Calculated properties

Q: What does r²SCAN+rVV10 give for cesium copper zinc selenide (CsCuZn₂Se₃) (P4₂/mmc)?
A: The formation energy is -0.81 eV/atom.

Q: What does r²SCAN give for ordered Ni₂Ge₀.₅Si₀.₅ (P2₁/m) (non-spin-polarized)?
A: The formation energy is -0.39 eV/atom.

Q: What does a learned potential, quasi-harmonic to first order, on a structure that the potential relaxed and DFT didn't give for CeNaCs₂F₆ elpasolite?
A: The mean linear thermal expansion at 300 K by a learned potential is 30.6 10⁻⁶/K, the mean Grüneisen parameter at 300 K by a learned potential is 1.65, the thermal pressure coefficient at 300 K by a learned potential is 3.27 MPa/K, the thermal expansion along a at 300 K by a learned potential is 30.6 10⁻⁶/K, the thermal expansion along b at 300 K by a learned potential is 30.6 10⁻⁶/K and the thermal expansion along c at 300 K by a learned potential is 30.6 10⁻⁶/K.

Q: What does r²SCAN+U give for TaFeCl₂F₆ (P4/m)?
A: The volume is 26.4 Å³/atom.

Task: estimate the HSEsol result for cesium zinc antimonide (CsZnSb) (P6₃/mmc).
Answer: formation energy -0.46 eV/atom

Task: estimate the a test of r²SCAN's magnetic order (no splitting calculated) result for double perovskite WCuSr₂O₆.
Answer: mean altermagnetic splitting in HSE06 0.000 eV

Task: estimate the r²SCAN+rVV10 result for cesium silver copper fluoride (Cs₂AgCuF₆) (Fm3̄m).
Answer: density 5.74 g/cm³, energy above competing phases -29 meV/atom and cohesive energy 3.71 eV/atom

Task: estimate the RPBE result for the Mg-Ni-Sn compound MgNi₂Sn (Fm3̄m) (compare: unasked).
Answer: volume in RPBE 15.21 Å³ per atom and formation energy in RPBE -0.242 eV per atom
In experiments on it, the volume is 14.17 Å³/atom (diffraction).